At the DFT-LDA level, Zn₂SiGeP₄ (space group No. 82) shows a reciprocal of the direction-averaged inverse hole effective mass of 0.253 m0, a Hill shear modulus of 56.30 GPa, a Young's modulus E in the Hill approximation of 140.8 GPa, a highest Γ-point phonon frequency of the simulation cell of 475.0 cm^-1 and an enthalpy of mixing ΔH_mix from the I4̄2d end members ZnGeP₂ and ZnSiP₂ of 0.251 meV/atom.

At the DFT (PBEsol) level, a (101̄0) slab of 2H-SiC (hydrogen-terminated film, 10.7 Å thick) shows a nucleus-to-nucleus film thickness excluding hydrogen atoms of 8.856 Å and a smallest separation between two non-hydrogen atoms of 1.876 Å.

At the r2SCAN meta-GGA level, a Hf dopant on a Ti site (15-fold site) in NiCo₂Ti₃Si₃ (space group No. 38) (substitution level 1/12) shows a substitutional energy of 0.14 eV.

According to DFT (PBE), a Hg dopant on an Al site in AlB₂ (space group No. 191) (substitution level 1/8) (remark: doubtful: it includes the strain energy of another functional's geometry) has a substitutional energy of 3.99 eV.

According to MACE-MPA-0 (machine-learned potential), a Fe dopant on a Cu site (16-fold site) in AuBe5-type Cu₅Lu (substitution level 1/20) has a substitutional energy of 1.08 eV.

At the DFT (PBE) level, an O dopant on a N site (next to 1 Hf and 5 Ti) in ordered Hf₀.₄Ti₀.₆N (space group No. 139) (20% O-doped) shows an electronic density of states near the Fermi level (within about 0.4 eV) of 0.417 states/eV per atom.

According to BLYP+D3, ordered InSe₀.₅S₀.₅ (space group No. 160) has a bulk modulus B_0 of 33 GPa.

According to PET-MAD-S 1.6 (machine-learned potential), ordered InSb₀.₅P₀.₅ (space group No. 115) has a mean atomic volume of 30.1 Å3/atom.

Measurements on GeO2 (P3221) find a band gap of 6.6 eV (hexagonal, quartz type). According to HSEsol, alpha-quartz GeO2 (space group P3221) has a theoretical widest band gap in the vicinity of the Fermi level of 5.022 eV and a theoretical energy gap between occupied and unoccupied states of 5.022 eV.

According to r2SCAN+D3(BJ), Janus SnSSe (remark: doubtful: it includes the strain energy of another functional's geometry) has a formation energy of -0.51 eV per atom.

Measurements on HZn2AsO5 (Pnnm) find a formation enthalpy of -1402 kJ/mol (powder, 298.15 K, acid-solution calorimetry in 5 N HCl). At the DFT (PBEsol) level, paradamite (HZn₂AsO₅) shows a formation energy of -1.38 eV per atom.

At the DFT (PBE) level, a neutral P interstitial in TaWMo2P4 (space group Cm) (24-atom cell, from the pure elements) shows a defect formation enthalpy ΔH_f of 4.58 eV.

According to DFT (PBE), ordered Zn₀.₅Cd₀.₅Te (space group No. 122) (remark: doubtful: it includes the strain energy of another functional's geometry) has a formation energy of -0.45 eV per atom.

According to DFT (PBE), In2Ga5P5As2 (space group R3m) has a bulk modulus B_0 of 66 GPa.

At the r2SCAN meta-GGA level, a Cd dopant on an In site in InS (space group No. 58) (substitution level 1/16) shows a lattice constant a of 4.503 Å, a cell length b of 10.80 Å, a c lattice constant of 3.979 Å, an average of the 4 shortest interatomic distances from the doping site of 2.647 Å and a ΔV/V (per-atom volumes) of -2.612 %.

According to vdW-DF-cx, TiTa2Nb3N6 (space group P3m1) has an electronic density of states near the Fermi level (within about 0.4 eV) of 0.302 states/eV per atom.

When TaKO3 (Pm-3m) is measured, a = 3.989 Å (perovskite, cubic or pseudocubic cell). At the r2SCAN meta-GGA level, cubic TaKO₃ shows a lattice constant a of 3.996 Å.

According to DFT (PBEsol), a (010) slab of SnAg₂BaSe₄ (space group No. 23) (slab thickness = 3.7 Å) has a surface energy γ of 0.25 J/m^2.

Experimentally, the (110) surface of GaP (F-43m) has an electron affinity of 3.45 eV (single crystal, (110) face, cleaved surface, approximate preliminary value, photoemission). According to DFT (PBE), a (110) slab of cubic GaP (slab thickness = 5.8 Å) has an electron affinity χ of 4.89 eV.

According to SevenNet-0 (machine-learned potential), the (11-20) surface of MgCdSTe (space group R3m) (8.6 Å film) has a surface energy γ of 0.27 J/m^2.

At the RPBE level, a neutral Hf-site vacancy (next to 3 C and 3 N) in ZrHf₂CN₂ (space group No. 156) (24-atom supercell) shows an electronic density of states near the Fermi level (within about 0.4 eV) of 0.161 states/eV per atom.

At the DFT (PBEsol) level, a (010) slab of ordered Sn₀.₅Si₀.₅O₂ (space group No. 65) (slab thickness = 16.1 Å) shows a surface energy γ of 1.29 J/m^2.

According to DFT (PBEsol), Cs2Pd2PtS4 (space group Fmmm) has a volumetric mass density of 5.668 g/cc, a mean nearest-neighbour (NN) spacing of 2.632 Å, a lattice constant a of 6.237 Å, a cell length b of 10.83 Å, a c lattice constant of 13.91 Å and a mean bond length at the Pt site for 4-fold coordination of 2.335 Å.

According to PBE+D3(BJ), a neutral Nb-site vacancy in 1T-NbS₂ (space group No. 164) (27-atom supercell at +1% (0001) epitaxial strain) has an average outward displacement of the defect's nearest neighbors of -0.026 Å and a maximum host-atom displacement of 0.118 Å.